Calculated properties

[DFT (PBEsol)] tetragonal ZnO (zinc oxide) [I4/m, #87]: volume per atom = 14.1 Å^3/atom [experimental value: ZnO (P63mc): volume 11.90 Å³/atom (293 K, diffraction)]
[r2SCAN meta-GGA] tetragonal Ti-Nb-Mo compound Ti3NbMo4 [P4/mmm, #123]: volumetric mass density = 8.056 g/cm³, mean distance to the closest neighbouring atom = 2.748 Å, unit-cell parameter a = 4.488 Å, lattice constant c = 6.347 Å, avg. NN distance at the Ti site (8 neighbors) = 2.749 Å